- willemite-II trisilicon tetranitride (I4̄3d), Al(Si) center, 4.17% Al: LDA net magnetic moment of the simulation cell (spin only) 1 μB, largest atomic spin magnetic moment 0.082 μB
- monoclinic chromium trichloride: vdW-DF average volume per atom 24 Å^3/atom [observed: CrCl3 (P3212): volume 22.60 Å³/atom (diffraction)]
- In4AlP4As (R3m), (11-20) surface, 4.1 Å film: PBE (remark: doubtful: it includes the strain energy of another functional's geometry) specific surface energy 0.5 J/m2
- TaTi3Si4 (Pmmm): PET-OMAD-S (machine-learned potential) G_VRH 49.58 GPa, VRH Young's modulus 133.2 GPa, Voigt-Reuss-Hill Poisson ratio ν_VRH 0.343
- Al1 B2 Ga1 N4 (P3m1), Vac(N)[0] center (next to 4 B), 32-atom cell, from the pure elements: MACE-MPA-0 (machine-learned potential) defect formation energy 3.6 eV
- Al2 N3 Y1(110) surface (Cmc2₁), 15.0 Å film: LAK calculated direct gap E_g,dir 2.352 eV
- TaWMoP3 (P3m1): LDA DOS near E_F (about ±0.4 eV) 0.407 states/eV per atom
- ordered In₀.₇₅Ga₀.₂₅N (Pm), Vac(N)[0] center (site 3 of 8), 32-atom cell: PBE mean radial shift ⟨Δr⟩ of the defect's first neighbours (negative if inward) 0.067 Å, largest host-atom relaxation distance 0.295 Å
- Cd3 S1 Se2(112̄0) surface (P3̄m1), 3.9 Å film: PBEsol specific surface energy 0.4 J/m2
- Pb1 S1 Sn1 Te1(112̄0) surface (R3m), 4.4 Å film: HSE06@PBE EA 3.3 eV
- O1 S6 Se1 Zn8 (F4̄3m): LDA mixing energy relative to Zn₄SeS₃ and Zn₄S₃O in the P4̄3m structure 23.67 meV/atom
- wurtzite aluminium antimonide(112̄0) surface, 10.9 Å film: MS2 calculated direct gap E_g,dir 1.538 eV [observed: bulk AlSb (zincblende, F-43m): smallest direct gap 2.22 eV]
- CaC2 (Cmcm), (001) surface, 7.1 Å film: PBE average distance from each atom to its closest neighbor 1.718 Å, slab thickness between the outermost nuclei 5.640 Å, minimum interatomic distance 1.310 Å
- Ge1 Sb2 Se2 Te2, Vac(Te)[0] center (3-fold site) in a sheet, 28-atom cell: revTPSS (remark: doubtful) EA 4.1 eV
- Au1 In1 Sn1 (C2/m): PBE average volume per atom 25 Å^3/atom
- MgZn4O5 (I-4): r2SCAN electron band mass 0.24 mₑ